ordered TiSi₀.₇₅Ge₀.₂₅ (Pmmm, no. 47), +2% biaxial strain parallel to (010), zero out-of-plane strain / PET-OMat-S (machine-learned potential) / E(ε) − E(0): 12.31 meV/atom / direction-averaged in-plane stress σip (positive for tension): 6.224 GPa
TiTaWN3 (Pm) / DFT-r2SCAN / DOS within ~0.4 eV of EF: 0.178 states/eV per atom
wurtzite GaN (P63mc), +0.8% biaxial strain in the (10-10) plane / GFN1-xTB (tight binding) (remark: without LO-TO splitting) / highest phonon wavenumber at q = 0 (without LO–TO splitting): 451 cm⁻¹ [experiment: unstrained GaN (P63mc): highest zone-centre phonon = 692 cm⁻¹ (300 K, inelastic x-ray scattering)]
spinel Y2CdS4 (Fd-3m), -1.5% biaxial strain in the (001) plane / PBE0 / calculated minimum vertical band gap: 2.815 eV